Computed values

* Al₃B₂As₅ (I4̄m2), (1 0 0) facet, thickness t = 3.7 Å: LDA (remark: doubtful: it includes the strain energy of another functional's geometry) surface energy 0.79 J/m²
* In₄GaAs₂Sb₃ (Imm2), (0 1 0) facet, thickness t = 8.9 Å: HISS theoretical band gap 1.05 eV
* KZnAs (P6̄m2), phosphorus replacing arsenic, substitution level 1/12: r2SCAN lattice constant a 4.187 Å, lattice constant c 5.178 Å, mean distance from the doped site to its 3 nearest neighbours 2.339 Å, change in volume per atom -0.673 %
* Pb₄O₂SBr₂ (C2/m): r2SCAN mean electron mass 0.29 electron masses
* Hf₆SiBi₂ (P31m), neutral bismuth vacancy defect, simulation box of 27 atoms: OFR2 density of states within about 0.4 eV of the Fermi level 0.600 states/eV per atom
* beta-CuCNS (P6₃mc), tellurium replacing copper, substitution level 1/8: HSE06 theoretical widest gap near the Fermi level 1.375 eV, theoretical gap between filled and empty levels 0.879 eV, net spin moment of the cell 1 μB, largest spin moment on one atom 0.513 μB [experimental value: undoped CuCNS (P63mc): band gap 3.6 eV]
* hexagonal InGaO₃ (P6₃/mmc), sodium replacing indium, substitution level 1/6: vdW-DF-cx net spin moment of the cell 2 μB, largest spin moment on one atom 0.212 μB
* Pb4AsSbBr2 (P2/m): HSE12 theoretical gap between filled and empty levels 0.065 eV